Computed values

Al2SeS (space group R3m) / r2SCAN+D3(BJ) / calculated band gap: 1.6 eV
PdPtCo2O4 (space group C2/m) / SevenNet-l3i5 (machine-learned potential) / bulk modulus K: 238 GPa
TeSe (space group C2) / revPBE+D3(BJ) / average volume per atom: 27 Å3/atom
PbTiO3 (space group I4/mcm) / CHGNet 0.3.0 (machine-learned potential) / average volume per atom: 13 Å3/atom; vs expt.: PbTiO3 (P4mm): volume 12.68 Å³/atom (298 K, diffraction)
TiHf$_3$O$_8$ (space group P-43m) / optB88-vdW / calculated band gap: 3.3 eV
Ga$_2$CdS$_4$ (space group Cccm) / PET-OMat-S (machine-learned potential) / lowest optical phonon frequency at Γ (imaginary shown as negative): -61.21 cm⁻¹
delta-AuSn (space group P63/mmc), +1% uniaxial strain along [1-100] / DFT (PBEsol) / average volume per atom: 23 Å3/atom; vs expt.: unstrained AuSn (P63/mmc): volume 22.35 Å³/atom (diffraction)
Bi$_2$Mg$_2$Sr (space group P-3m1), ε_[11-20] = -1.2%, uniaxial / DFT (PBEsol) / calculated E$_g$ (direct): 0.559 eV
Pt$_4$S$_3$Se$_5$ (space group P3m1), P3m1 configuration, 25% heteroatomic pairs / r2SCAN+D3(BJ) / average volume per atom: 20 Å3/atom
FeNi3 (space group Cmmm) / PW91 / net magnetic moment μ: 1.2 μ_B/atom; vs expt.: FeNi3 (Cu3Au type, Pm-3m): saturation moment per atom 1.2 μB (ordered, approximate)
Tl$_4$GeSnF$_{12}$ (space group P-3m1) / DFT-LDA / volumetric mass density: 7.615 g cm⁻³ / mean nearest-neighbour distance: 2.093 Å / lattice parameter a: 5.796 Å / c: 9.271 Å / mean Ge-site bond distance (CN = 6): 1.804 Å
Mo$_5$ZrN$_6$ (space group C2/m) / r2SCAN meta-GGA / lattice parameter a: 14.99 Å / lattice parameter b: 2.903 Å / c: 5.723 Å / volumetric mass density: 8.736 g cm⁻³ / mean nearest-neighbour distance: 2.164 Å / lattice angle β of the conventional cell: 90.12 °
wurtzite InN (space group P63mc), +3% biaxial strain in the (0001) plane, other dimensions held / MACE-MPA-0 (machine-learned potential) (remark: without LO-TO splitting) / highest-frequency Γ mode without LO–TO splitting: 516 cm⁻¹; vs expt.: InN (F-43m): highest zone-centre phonon 457 cm⁻¹ (film, Raman scattering)
MgCdZnO3 (space group P3m1), -1% biaxial strain in the (11-20) plane / DFT (PBEsol) (remark: doubtful) / static ε$_r$: 18
MoNb$_3$S$_8$ (space group Cm), (100) biaxial strain, ε = -1.2% / DFT-LDA / density of states within about 0.4 eV of the Fermi energy: 0.513 states/eV per atom
Ti$_2$WHfSi$_4$ (space group Pm), (010) biaxial strain, ε = +3% / r2SCAN meta-GGA / density of states within about 0.2 eV of the Fermi energy: 0.483 states/eV per atom / avg. in-plane stress (+ = tension): 7.336 GPa
PbSi3C2Ge2 (space group P3m1) / r2SCAN meta-GGA / density of states within about 0.2 eV of the Fermi energy: 0.149 states/eV per atom
MnKF$_3$ (space group P4/mmm), lattice fixed to that of KFeF$_3$ / rSCAN / highest spin moment of any atom: 4.580 Bohr magnetons; vs expt.: unstrained MnKF3 (Pnma): ordered moment 4.8 μB (for Mn, 10 K, neutron powder diffraction)
Mg2Zn2S3Se (space group P3m1) / DFT (PBEsol) / enthalpy of formation: -1.0 eV per atom
Zr2O3S (space group Pmm2) / PET-OMat-S (machine-learned potential) / average volume per atom: 17 Å3/atom
GaAl3O6 (space group R3) / DFT (PBEsol) / enthalpy of formation: -2.8 eV per atom
GaPd$_2$ (space group P-62m) / r2SCAN meta-GGA / calculated band gap: 0.0 eV
CdB$_2$CSi (space group Ima2), under 9 GPa / DFT (PBE) / average volume per atom: 12 Å3/atom
MgO, uniaxial ε_[110] = +1.5%, ε$_⊥$ = 0 / DFT (PBE) / harmonic mean of the directional hole effective masses: 0.845 m₀ / strain energy: 1.952 meV per atom / σ (uniaxial, tension positive): 4.658 GPa